Calculated properties

Compound, Space group, System, experiment, Method, Remark, Result
trigonal CdHfMgB3, P-3m1, -, -, "phonons alone in r2SCAN, at 300 K", -, mean free path of electrons at 300 K in r2SCAN 19.4 nm
NbSeCl, R3m, -, -, r2SCAN+rVV10, -, volume 20.9 Å³ per atom
cubic Sn3Ca, Pm-3m, -, -, isotropic Eliashberg theory in PBEsol, -, superconducting temperature by isotropic Eliashberg theory 0.1 K
cubic scandium(III) oxide, -, "gap: HSE06, wavelength: 589, thickness: 500", -, "r2SCAN+rVV10 with independent particles and HSE06's gap, where absorption reaches 1 per μm", 0.57 eV above the gap, photon energy at which absorption reaches 1 per μm 6.27 eV
Sc2TcAu, P4/mmm, -, -, r²SCAN, -, volume 17.9 Å³ per atom
Cs2PdClF3, Amm2, -, -, HSE, -, theoretical least direct gap 3.90 eV
rhombohedral PtRh3Ba2, R-3m, -, -, r2SCAN+rVV10, -, formation energy -0.37 eV per atom
hexagonal Pt2Mg3K, P6/mmm, -, -, r2SCAN+rVV10, -, share of sunlight that a flat surface absorbs 34 %; mean absorption of a small sphere in water from 400 to 700 nm 34.5 μm² per μm³
tetragonal Al7AgCa2, P4mm, -, -, GGA-PBEsol, -, net magnetic moment 0.00 μB per atom
hexagonal Bi2Mg2Ca, P63/mmc, compare: structure, Bi2Mg2Ca (P-3m1): volume = 29.76 Å³/atom (diffraction), RPBE, -, volume in RPBE 32.47 Å³ per atom; formation energy in RPBE -0.496 eV per atom
monoclinic Ta3Ca4NaS12, P21/c, -, -, r²SCAN, -, net magnetic moment 0.00 μB per atom
orthorhombic AgNa3S2, Ibam, -, -, rev-vdW-DF2, -, net magnetic moment 0.00 μB per atom
KCa4Ta3S12, I-42d, -, -, r²SCAN, -, formation energy -1.63 eV per atom
NaTaN2, R-3m, -, -, HSE, -, theoretical least direct gap 2.92 eV
cubic BiPbAu, F-43m, -, -, GGA-PBEsol, -, theoretical band gap 0.00 eV
trigonal ZnLuCCl, P-3m1, -, -, r2SCAN+D4, -, volume 16.7 Å³ per atom
hexagonal ScNaS2, P63/mmc, "temperature: 300, bands: hse06, carriers: holes, doping: 19", -, r2SCAN's bands fitted to HSE06's (with spin-orbit coupling), -, "band gap of the bands used, in HSE06 with spin-orbit coupling 2.67 eV"
monoclinic Zn2HgS3, Cc, -, -, GW (G0W0 from r2SCAN), -, theoretical band gap 2.30 eV
orthorhombic AuCsO2, Cmcm, -, -, HSE, -, theoretical least direct gap 3.75 eV; density 6.03 g/cm³; energy above competing phases -105 meV/atom
cubic IrBaNaH6, F-43m, -, -, GW (G0W0 from r2SCAN), -, theoretical band gap 5.23 eV
cubic perovskite strontium metasilicate, -, -, "SrSiO3 (C2/c): volume = 14.92 Å³/atom (293 K, diffraction)", HSE, -, volume 9.7 Å³ per atom
hexagonal ThLuB4, P6/mmm, -, -, "phonons alone in r2SCAN, at 300 K", -, mean free path of electrons at 300 K in r2SCAN 12.4 nm
rhombohedral PaLuO4, R-3m, -, -, DD-r2SCANH with spin-orbit coupling, -, excess of the least direct gap over the band gap by DD-r2SCANH 0.11 eV
monoclinic TlGeI2Br, Cm, -, -, r2SCAN+rVV10, -, net magnetic moment 0.00 μB per atom
rhombohedral Ru6Ti5Sb3, R3m, "wavelength: 633, thickness: 10", -, "r2SCAN, from the optical spectrum", -, plasma energy of the free electrons 1.03 eV
NaLiBr2, Pmn21, -, -, "r2SCAN, for one domain at 0 K", -, size of the longitudinal piezoelectric coefficient d along c 40.1 pC/N
monoclinic ZnGeAsP, P2, -, -, r²SCAN, -, mean electron effective mass 0.19 electron masses
cubic Ru4ThP12, Im-3, temperature: 300, -, "Boltzmann equation in PET-MAD, on a structure that the potential relaxed and DFT didn't", -, "mean width of the phonons, as a share of their frequency, at 300 K by the Boltzmann equation in a learned potential 0.8 %; share of the heat-carrying phonons' scattering that is by four-phonon collisions at 300 K by the Boltzmann equation in a learned potential 9 %"
orthorhombic zinc platinocyanide, Pccm, -, -, r²SCAN, -, net magnetic moment 0.00 μB per atom
ScSbO4, P2/c, -, -, r²SCAN, without LO-TO splitting, highest zone-center phonon frequency 763 cm⁻¹
Rb2Au3, Immm, -, -, r²SCAN, -, density 8.68 g/cm³; energy above competing phases -23 meV/atom; cohesive energy 2.69 eV/atom; states at Fermi level 0.19 per eV per atom
orthorhombic TiNd2O3S2, Immm, -, -, r²SCAN, without LO-TO splitting, highest zone-center phonon frequency 552 cm⁻¹